Simulation summary

Q: What does r²SCAN give for ScTiFe$_4$Si$_4$ [Pmc2$_1$, #26]?
A: The volume per atom is 13 Å³/atom.

Q: What does r²SCANh give for Ac$_4$BiO$_4$Br [C2/m, #12]?
A: The volume per atom is 25 Å³/atom.

Task: estimate the r²SCAN+U result for CrV5O10 [P-1].
Answer: volume per atom 10 Å³/atom

Task: estimate the r²SCAN result for BaCu2Cd(CN)6 [P1].
Answer: volume per atom 20 Å³/atom

Q: What does r²SCAN give for Sc$_3$CdN [Pm$\bar{3}$m, #221]?
A: The volume per atom is 18 Å³/atom.

Task: estimate the r²SCAN result for Cs$_2$SiAs$_2$ [Ibam, #72].
Answer: volume per atom 36 Å³/atom
When Cs2SiAs2 (Ibam) is measured, the volume is 35.06 Å³/atom (diffraction).

Task: estimate the r²SCAN result for CsMn$_2$F$_5$ [I422, #97].
Answer: volume per atom 20 Å³/atom

Task: estimate the r²SCAN result for Pb$_5$Br$_4$F$_6$ [I4/mmm, #139].
Answer: volume per atom 21 Å³/atom

Task: estimate the r²SCAN result for Fe5O8 [F-43m].
Answer: volume per atom 11 Å³/atom

Task: estimate the r²SCAN result for Na$_3$Hg [P6$_3$/mmc, #194].
Answer: volume per atom 28 Å³/atom

Q: What does r²SCAN give for NaCrH$_4$ [Cm, #8]?
A: The volume per atom is 10 Å³/atom.

Task: estimate the r²SCANh result for CaAlSiH [P3m1, #156].
Answer: volume per atom 17 Å³/atom

Q: What does r²SCAN give for CoOs3Ir6 [P4/nmm]?
A: The volume per atom is 14 Å³/atom.

Q: What does r²SCAN give for Y2Co2IrB6 [Cmmm]?
A: The volume per atom is 11 Å³/atom.

Task: estimate the vdW-DF-cx result for rhombohedral PbZrO3 [R3m].
Answer: volume per atom 15 Å³/atom
Measurements on PbZrO3 (Pbam) find a volume of 14.27 Å³/atom (100 K, diffraction).

Q: What does r²SCAN give for Tm3Al2 [P42/mnm]?
A: The volume per atom is 24 Å³/atom.

Task: estimate the r²SCAN+D4 result for (C$_4$N$_2$Cl$_4$)(Cl$_2$) [P$\bar{1}$, #2].
Answer: volume per atom 22 Å³/atom

Q: What does r²SCAN give for SrEuNBr [P6$_3$mc, #186]?
A: The volume per atom is 24 Å³/atom.

Task: estimate the r²SCAN result for lithium tetrafluoroberyllate [P6$_3$, #173].
Answer: volume per atom 14 Å³/atom
When Li2BeF4 (R-3) is measured, the volume is 10.82 Å³/atom (diffraction).

Task: estimate the r²SCAN result for Gd$_3$Pd$_4$Au$_2$In$_3$ [I4/mmm, #139].
Answer: volume per atom 20 Å³/atom

Task: estimate the r²SCAN result for CsHSO4 [P1].
Answer: volume per atom 16 Å³/atom
Experimentally, CsHSO4 (P21/c) has a volume of 16.31 Å³/atom (diffraction).

Q: What does r²SCAN give for SrCuScSe$_3$ [Cmcm, #63]?
A: The volume per atom is 23 Å³/atom.

Task: estimate the GGA-PBE result for Gd2Mn2Cl [R-3m].
Answer: volume per atom 24 Å³/atom

Task: estimate the r²SCAN result for Al$_3$AsP$_2$ [P4$_2$/mmc, #131].
Answer: volume per atom 26 Å³/atom

Task: estimate the r²SCAN result for GdThSbO$_2$ [Cmce, #64].
Answer: volume per atom 20 Å³/atom

Task: estimate the r²SCAN result for Li$_4$MnO$_2$F$_3$ [C2/m, #12].
Answer: volume per atom 8 Å³/atom

Q: What does GGA-PBE give for TaSe2 [Imm2]?
A: The volume per atom is 22 Å³/atom.
In the lab, TaSe2 (P63/mmc) shows a volume of 21.58 Å³/atom (diffraction).

Q: What does r²SCAN give for europium(II) carbonate [R$\bar{3}$c, #167]?
A: The volume per atom is 14 Å³/atom.

Q: What does r²SCAN+U give for FeAlO(PO$_4$) [P2$_1$/c, #14]?
A: The volume per atom is 13 Å³/atom.

Task: estimate the GGA-PBE result for Ti$_3$SnV$_2$S$_4$ [P$\bar{6}$m2, #187].
Answer: volume per atom 15 Å³/atom

Task: estimate the HSE result for K$_2$Hg$_3$Se$_4$ [C222, #21].
Answer: volume per atom 30 Å³/atom

Task: estimate the r²SCAN result for Li$_5$Ir$_2$Ga$_2$ [P$\bar{3}$m1, #164].
Answer: volume per atom 14 Å³/atom